Computed values

Crystal & Symmetry & Case & expt. & Functional & Result \\
\hline
O3 Sr1 Zr1 & Pnma, orthorhombic & - & a = 5.796, b = 5.817, c = 8.205 Å (orthorhombic perovskite, 295 K, Pbnm setting, powder XRD, on the paper's own axes), density = 5.458 g/cm³ (perovskite, from unit-cell volume) & r²SCAN & cell length a 5.839 Å; unit-cell parameter b 8.209 Å; lattice parameter c 5.794 Å; density 5.425 g/cm^3; ⟨d$_{NN}$⟩ 2.184 Å; shortest center-to-vertex distance in the O coordination polyhedron 2.100 Å \\
S & Cmme, orthorhombic & at 0.5 gigapascals & S (S8 molecular solid, Fddd) at ambient pressure: density = 2.07 g/cm³ (298 K) & HSE06+D3 & cell length a 3.832 Å; unit-cell parameter b 9.842 Å; lattice parameter c 5.212 Å; density 2.167 g/cm^3; ⟨d$_{NN}$⟩ 1.860 Å; shortest center-to-vertex distance in the S coordination polyhedron 1.860 Å \\
ordered Cs$_{0.5}$Na$_{0.5}$MgP & P4mm, tetragonal & - & - & r²SCAN & cell length a 4.376 Å; lattice parameter c 8.544 Å; density 2.704 g/cm^3; ⟨d$_{NN}$⟩ 2.862 Å; P–neighbour distance averaged over the 4 closest atoms 2.615 Å \\
Hg3S2Se & Cmc21 & - & - & PBEsol & cell length a 12.65 Å; unit-cell parameter b 7.300 Å; lattice parameter c 6.881 Å; density 7.787 g/cm^3; ⟨d$_{NN}$⟩ 2.561 Å \\
Br6 Cs1 Hg1 Sc1 & P312, trigonal & at 1 gigapascals & - & r²SCAN & cell length a 7.110 Å; lattice parameter c 7.582 Å; density 4.291 g/cm^3; ⟨d$_{NN}$⟩ 2.763 Å; average nearest-neighbor distance at the 6-coordinate Sc site 2.653 Å \\
ordered AgGaSe$_{0.5}$S$_{0.5}$Te & C2, monoclinic & -0.5% isotropic strain within the (001) plane & - & HSE06 & cell length a 12.75 Å; unit-cell parameter b 6.267 Å; lattice parameter c 6.054 Å; density 5.577 g/cm^3; ⟨d$_{NN}$⟩ 2.476 Å; shortest center-to-vertex distance in the Se coordination polyhedron 2.442 Å \\
zinc-blende GaP & - & - & a = 5.45 Å (zincblende, table headed low temperature), density = 4130 kg/m³ (cubic -43m) & r²SCAN & cell length a 5.448 Å; density 4.135 g/cm^3; ⟨d$_{NN}$⟩ 2.359 Å; shortest interatomic distance involving Ga 2.359 Å \\
ZrTaAg & P4/nmm & - & - & r²SCAN & cell length a 3.418 Å; lattice parameter c 9.852 Å; density 10.96 g/cm^3; ⟨d$_{NN}$⟩ 2.876 Å \\
ordered Ge$_{0.3}$Si$_{0.7}$ & R3m, rhombohedral & +1.5% isotropic strain within the (0001) plane & - & HSE06 & cell length a 3.953 Å; lattice parameter c 47.41 Å; density 3.219 g/cm^3; ⟨d$_{NN}$⟩ 2.377 Å; shortest center-to-vertex distance in the Si coordination polyhedron 2.349 Å; longest Si bond length in the first coordination shell 2.416 Å \\
Ni5 Ta1 & Cmmm, orthorhombic & - & - & r²SCAN & cell length a 3.596 Å; unit-cell parameter b 10.60 Å; lattice parameter c 3.615 Å; density 11.43 g/cm^3; ⟨d$_{NN}$⟩ 2.492 Å \\
AlNi & Cmmm & - & AlNi (Pm-3m): density = 5.86 g/cm³ & PBEsol & cell length a 4.890 Å; unit-cell parameter b 8.465 Å; lattice parameter c 3.970 Å; density 5.194 g/cm^3; ⟨d$_{NN}$⟩ 2.437 Å; Ni–neighbour distance averaged over the 10 closest atoms 2.441 Å \\
ScAlN2 & R3m & - & - & r²SCAN & cell length a 3.259 Å; lattice parameter c 16.25 Å; density 3.331 g/cm^3; ⟨d$_{NN}$⟩ 1.948 Å; shortest center-to-vertex distance in the Sc coordination polyhedron 2.043 Å; longest Sc bond length in the first coordination shell 2.143 Å \\
KCuSe & P63/mmc & - & a = 4.18, c = 9.54 Å (diffraction) & HSE06 & cell length a 4.201 Å; lattice parameter c 9.720 Å; density 4.060 g/cm^3; ⟨d$_{NN}$⟩ 2.762 Å \\
BaCaAu2Ag2 & P-3m1 & at 8 GPa & - & r²SCAN & cell length a 4.676 Å; lattice parameter c 7.192 Å; density 9.597 g/cm^3; ⟨d$_{NN}$⟩ 2.879 Å; shortest center-to-vertex distance in the Ba coordination polyhedron 3.394 Å; longest Ba bond length in the first coordination shell 3.596 Å \\
Ir1 Mg1 Sc1 Sn1 & F-43m, cubic & - & - & r²SCAN & cell length a 6.566 Å; density 8.922 g/cm^3; ⟨d$_{NN}$⟩ 2.843 Å \\
Cd1 N2 Si1 & I-42d, tetragonal & - & - & r²SCAN & cell length a 4.801 Å; lattice parameter c 8.165 Å; density 5.947 g/cm^3; ⟨d$_{NN}$⟩ 1.880 Å; shortest center-to-vertex distance in the N coordination polyhedron 1.747 Å; longest N bond length in the first coordination shell 1.747 Å \\
Sc2 Se3 & R-3, rhombohedral & - & Sc2 Se3 (Sc2S3 type, orthorhombic, Fddd): density = 4.55 g/cm³ (298 K) & r²SCAN & cell length a 6.689 Å; lattice parameter c 19.10 Å; density 4.400 g/cm^3; ⟨d$_{NN}$⟩ 2.678 Å; shortest interatomic distance involving Sc 2.672 Å \\
Bi2 Cl2 S1 Te1 & P3m1, trigonal & - & - & HSE06+D3 & cell length a 4.135 Å; lattice parameter c 12.63 Å; density 5.757 g/cm^3; ⟨d$_{NN}$⟩ 2.871 Å; shortest center-to-vertex distance in the S coordination polyhedron 2.728 Å; longest S bond length in the first coordination shell 2.728 Å \\
Au1 Cu1 In1 Pd1 & P-1, triclinic & - & - & PBEsol & cell length a 3.803 Å; unit-cell parameter b 3.984 Å; lattice parameter c 4.139 Å; density 12.76 g/cm^3; ⟨d$_{NN}$⟩ 2.751 Å; In–neighbour distance averaged over the 12 closest atoms 2.812 Å \\
O2 Rh1 & R-3m, rhombohedral & - & O2 Rh1 (tetragonal, P42/mnm): density = 7.2 g/cm³ (298 K) & r²SCAN+D3(BJ) & cell length a 3.047 Å; lattice parameter c 12.81 Å; density 6.526 g/cm^3; ⟨d$_{NN}$⟩ 1.987 Å; Rh–neighbour distance averaged over the 6 closest atoms 1.987 Å \\
Cs2AgAuTe2 & P-6m2 & +0.5% uniaxial strain along [0001] & - & r²SCAN & cell length a 4.794 Å; lattice parameter c 11.30 Å; density 6.097 g/cm^3; ⟨d$_{NN}$⟩ 3.163 Å; shortest center-to-vertex distance in the Te coordination polyhedron 2.768 Å; longest Te bond length in the first coordination shell 2.768 Å \\
wurtzite-derived Mg$_2$SbN$_3$ & - & - & - & r²SCAN & cell length a 10.25 Å; unit-cell parameter b 5.894 Å; lattice parameter c 5.357 Å; density 4.357 g/cm^3; ⟨d$_{NN}$⟩ 2.008 Å; shortest center-to-vertex distance in the N coordination polyhedron 1.956 Å \\
In2 N4 Sc1 Y1 & I-4m2, tetragonal & +4.5% isotropic strain within the (001) plane & - & r²SCAN & cell length a 4.946 Å; lattice parameter c 8.940 Å; density 6.372 g/cm^3; ⟨d$_{NN}$⟩ 2.209 Å; shortest center-to-vertex distance in the N coordination polyhedron 2.178 Å; longest N bond length in the first coordination shell 2.473 Å \\
CaNiN & P42/mmc & - & a = 3.581, c = 7.01 Å & PBEsol & cell length a 3.513 Å; lattice parameter c 6.952 Å; density 4.366 g/cm^3; ⟨d$_{NN}$⟩ 1.995 Å \\